In3Al3P2Sb4 in P3m1, at 1.5 GPa | HSE06 | calculated band gap E_g: 0.25 eV
platinum | LDA (VWN) | average DOS within approximately ±0.2 eV of the Fermi level: 1.837 states/eV per atom | average Fermi velocity: 4.220 10⁵ m/s | direction-averaged Drude plasma frequency: 8.716 eV | bulk resistivity × MFP, directional mean: 3.491 10⁻¹⁶ Ω m²; vs lab value: plasma energy 5.1 eV
tungsten triselenide in No. 14 | HSE06 | calculated band gap E_g: 0.00 eV
Sc2In2YN5 in No. 166 | PBEsol | compression modulus: 189 GPa
AgGaSO5 in No. 15, on the lattice of AgInSO5 | PBEsol (remark: without LO-TO splitting) | highest Γ-point phonon frequency: 1023 cm-1
MgZnGeSe2S2 in No. 5 | evGW0@PBEsol | calculated band gap E_g: 3.11 eV
MgCd3S2Se2 in No. 160 | r2SCAN+D3(BJ)-ATM | electron effective mass m*: 0.15 m_e
Mg2PbSiPAs3 in No. 1 | HSE06 (remark: without LO-TO splitting) | highest Γ-point phonon frequency: 448 cm-1
MgSnSe2 in No. 166, at 2 GPa | PBEsol | calculated band gap E_g: 0.00 eV
CsNaZn2Sb2 in No. 164 | HSE06 (remark: without LO-TO splitting) | highest Γ-point phonon frequency: 204 cm-1
Cs2SCl4IBr in No. 107 | HSE06 | calculated band gap E_g: 2.38 eV
MgAg2SiSe4 in No. 31 | PBEsol (remark: doubtful) | average high-frequency dielectric constant: 7.326 | isotropically averaged refractive index n(λ → ∞): 2.707
Ca4HgO5 in I4/m | MACE-MPA-0 (machine-learned potential) | lowest ω_opt(Γ) (< 0 if imaginary): 96.56 cm-1
Ir2SnPb3 in No. 224 | PET-MAD-S 1.6 (machine-learned potential) | transverse sound velocity v_t of the polycrystalline aggregate: 1.478 km s⁻¹ | Θ_D (elastic): 172.4 K
CsLiCd3O4 in Cm | MACE-MPA-0 (machine-learned potential) | lowest ω_opt(Γ) (< 0 if imaginary): 47.46 cm-1
GaAl2BAs4 in Pm | r2SCAN (remark: doubtful) | average high-frequency dielectric constant: 9.874 | isotropically averaged refractive index n(λ → ∞): 3.142
Cs2RbAgF4 in No. 71 | PET-MAD-S 1.6 (machine-learned potential) | max. Γ phonon freq. (computed cell): 300.4 cm-1
BaSrAg4S4 in No. 12 | HSE12 | compression modulus: 56 GPa
Sb4O2S2TeSe in No. 8, +2% uniaxial strain along [010], other dimensions held | DD-RSH-CAM | calculated direct gap E_g,dir: 1.458 eV
YAlCO in No. 166 | PBEsol | lattice parameter a: 3.444 Å | cell length c: 30.79 Å | mass density: 4.533 g/cc | average nearest-neighbor distance ⟨d_NN⟩: 2.036 Å
Cd2Ge2AsP3 in No. 5, -2% uniaxial strain along [100] | PBEsol | V/N: 22.6 Å³/atom
MgO in P42/mnm, -1% uniaxial strain along [110] | r2SCAN (remark: doubtful: differences from other cells or methods may come from unequal k-meshes, smearings or other settings; without LO-TO splitting) | highest Γ-point phonon frequency: 634 cm-1; vs lab value: unstrained MgO (rocksalt, Fm-3m): highest zone-centre phonon 396.5 cm⁻¹ (single crystal, 295 K, infrared reflectance)
Rb3HCl2 in No. 164 | GAM | static relative permittivity: 6.0
Lu2InSn3O6 in No. 12, -1% biaxial strain in the (010) plane | r2SCAN | lowest ω_opt(Γ) (< 0 if imaginary): 48.07 cm-1
YZn2Ga in Amm2 | PET-OMat-S (machine-learned potential) | lowest ω_opt(Γ) (< 0 if imaginary): 71.89 cm-1
ZrTaB4 in Immm | optB88-vdW | average DOS within approximately ±0.2 eV of the Fermi level: 0.242 states/eV per atom
K2NaLiZn2Se4 in No. 21 | WC | enthalpy of formation: -1.03 eV atom⁻¹
BaNiSi2 in No. 160 | mBEEF | average DOS within approximately ±0.2 eV of the Fermi level: 0.367 states/eV per atom | average Fermi velocity: 4.427 10⁵ m/s
ordered Cd0.25Mg0.75S in No. 160, at 0.5 GPa | HSE12 | calculated band gap E_g: 3.66 eV
SrLaCu4Si4 in Cmmm | WC | average DOS within approximately ±0.4 eV of the Fermi level: 0.323 states/eV per atom
GeSbTe3 in No. 11 | LDA (remark: without LO-TO splitting) | highest Γ-point phonon frequency: 184 cm-1
Ba2LaTaO6 in No. 12 | LDA | calculated direct gap E_g,dir: 3.648 eV